Simulation summary

r2SCAN+rVV10 gives YScSe$_{3}$ [#12] a volume of 26 Å³ per atom.

r²SCAN predicts that K$_{4}$TlNp$_{3}$O$_{12}$ [#229] has a volume of 16 Å³ per atom.

r2SCAN+U+rVV10 gives Fe(N$_{2}$H$_{5}$)$_{2}$(SO$_{4}$)$_{2}$ [#2] a volume of 9 Å³ per atom. Experimentally, Fe(N2H5)2(SO4)2 (P-1) has a volume of 8.78 Å³/atom (120 K, diffraction).

r²SCAN gives γ1-Cu$_{9}$Al$_{4}$ a volume of 12 Å³ per atom.

r²SCAN predicts that CaRh3C [Pm-3m] has a volume of 14 Å³ per atom.

r²SCAN gives MgZr2Ga9 [P4/mmm] a volume of 17 Å³ per atom.

r2SCAN+rVV10 predicts that NaBiIn$_{4}$S$_{8}$ [#160] has a volume of 24 Å³ per atom.

r²SCAN predicts that ScCuZn$_{3}$ [#11] has a volume of 15 Å³ per atom.